Computed values

Hg2O (space group Pn-3m), at 2 GPa; rev-vdW-DF2; volume 23.1 Å³ per atom
MoNbS3Se (space group P3m1, No. 156), biaxial ε∥ = +3.6%, (0001) plane; BLYP; density of states within about 0.2 eV of the Fermi level 0.505 states/eV per atom
Ti2Ru4NiAl3 (space group P4mm); GGA-PBE (remark: doubtful: it includes the strain energy of another functional's geometry); formation energy -0.69 eV per atom
Ga3InO6 (space group Cm, No. 8), biaxial ε∥ = +2%, (010) plane; DFT-LDA; theoretical band gap 1.52 eV [experiment: (In0.25Ga0.75)2O3 (alloy): band gap 4.55 eV (film)]
Zn4MgS4Se (space group R3m, No. 160); PET-MAD-S 1.6 (machine-learned potential); shear modulus (Hill average) 29.68 GPa; Young's modulus (Hill average) 77.74 GPa; elastic constant C11 110.9 GPa; elastic constant C12 51.53 GPa; elastic constant C13 40.29 GPa; elastic constant C33 127.1 GPa
TiSrO3 (space group R3m, No. 160); GW (G0W0 from PBE); theoretical band gap 3.44 eV [experiment: TiSrO3 (perovskite, Pm-3m): band gap 3.25 eV (indirect)]
Al2In4B2Sb3As5 (space group P1, No. 1); SCAN (remark: doubtful: it includes the strain energy of another functional's geometry); formation energy -0.04 eV per atom
HfFe2SrO6 (space group R3, No. 146), biaxial ε∥ = +2%, (0001) plane; GGA-PBE; volume 12.4 Å³ per atom
TaRbO3 (space group Amm2, No. 38); GGA-PBE; lattice constant a 4.047 Å; lattice constant b 5.814 Å; lattice constant c 5.831 Å; density 7.611 g/cm³; mean distance to the nearest neighbour 2.126 Å; shortest distance from Ta to another atom 1.920 Å
Nd2O2Se (space group P-3m1), +2% biaxial strain in the (0001) plane; GGA-PBE; lattice constant a 4.073 Å; lattice constant c 6.920 Å; density 6.673 g/cm³; mean distance to the nearest neighbour 2.462 Å; shortest distance from O to its first shell of neighbours 2.304 Å; longest distance from O to its first shell of neighbours 2.426 Å [experiment: unstrained Nd2O2Se (P-3m1): a = 3.975, c = 6.985 Å (diffraction)]
GeBiSbTe4, free-standing 2D crystal, strained +2% along both in-plane axes; r2SCAN+rVV10 (remark: doubtful); electron affinity 4.64 eV
Pd9PtFe2 (space group P4/mmm, No. 123); GGA-PBE; net magnetic moment 0.79 μB per atom
Si3C2Ge (space group P3m1, No. 156); r²SCAN; volume 13.1 Å³ per atom
Pb4TeSeS2 (space group Fmm2); SevenNet-0 (machine-learned potential); lowest optical phonon at the zone centre (negative if imaginary) -37.39 cm⁻¹
MgZnO2 (space group R-3m); GGA-PBEsol (remark: doubtful: it includes the strain energy of another functional's geometry); formation energy -2.06 eV per atom
Ti3ZrO8 (space group Cmmm, No. 65), applied [100]–[010] shear of +4.5%; DFT-LDA; mean electron effective mass 0.89 electron masses